{"formula": "TiAlO₃", "sg": "R3̄", "case": "biaxial ε∥ = +1%, (0001) plane", "xc": "MACE-MPA-0 (machine-learned potential)", "lowest optical phonon at the zone centre (negative if imaginary) [cm⁻¹]": 164.1}
{"formula": "α-V₂O₅", "xc": "r²SCAN", "lowest optical phonon at the zone centre (negative if imaginary) [cm⁻¹]": 66.03, "mean lattice thermal conductivity at 300 K [W/(m K)]": 6.322, "mean lattice thermal conductivity at 300 K with a single isotope of each element [W/(m K)]": 6.329, "experiment": "thermal conductivity 4.4 W/(m K) (298 K)"}
{"formula": "Zr₂RuAl₃", "sg": "R3̄m", "xc": "PET-OMAD-S (machine-learned potential)", "lowest optical phonon at the zone centre (negative if imaginary) [cm⁻¹]": 72.23}
{"formula": "Ba3Ta2O8", "sg": "R-3m", "xc": "PBEsol", "lowest optical phonon at the zone centre (negative if imaginary) [cm⁻¹]": -61.27, "mean electronic relative permittivity": 3.776, "long-wavelength refractive index (mean over directions)": 1.943, "birefringence (extraordinary less ordinary index)": 0.035}
{"formula": "Al3InS6", "sg": "Cm", "case": "+3% biaxial strain in the (001) plane", "xc": "r²SCAN+D4", "volume [Å³ per atom]": 26.3}
{"formula": "TaRh₃", "sg": "P6₃/mmc", "xc": "HSE06", "remark": "without LO-TO splitting", "highest zone-center phonon [cm⁻¹]": 262}
{"formula": "TaSi", "sg": "I4₁/amd", "xc": "MS2", "remark": "doubtful: it includes the strain energy of another functional's geometry", "formation energy [eV per atom]": -0.08}
{"formula": "H4NF", "sg": "P63mc", "case": "at 3 GPa", "xc": "MS1", "volume [Å³ per atom]": 9.4, "experiment": "H4NF (P63mc) at ambient pressure: volume 10.17 Å³/atom (diffraction)"}
{"formula": "trigonal BaSi2", "sg": "P-3m1", "case": "+1.5% biaxial strain in the (10-10) plane", "xc": "HSEsol", "remark": "without LO-TO splitting", "highest zone-center phonon [cm⁻¹]": 419, "experiment": "BaSi2 (orthorhombic, Pnma): highest zone-centre phonon 486 cm⁻¹ (film, Raman microscopy)"}
{"formula": "Ba₂CaC₃N₆", "sg": "C2/m", "xc": "PBEsol", "theoretical band gap [eV]": 3.05}
{"formula": "Ti₃SnO₈", "sg": "P4̄3m", "case": "at the lattice parameters of Zr₃SnO₈", "xc": "PBEsol", "lowest optical phonon at the zone centre (negative if imaginary) [cm⁻¹]": -220.1}
{"formula": "SrNiRuGe2", "sg": "I-4m2", "case": "-1.5% biaxial strain in the (001) plane", "xc": "PBEsol", "density of states within about 0.2 eV of the Fermi level [states/eV per atom]": 0.356, "energy relative to the unstrained cell [meV/atom]": 4.464, "mean in-plane stress, positive in tension [GPa]": -2.647}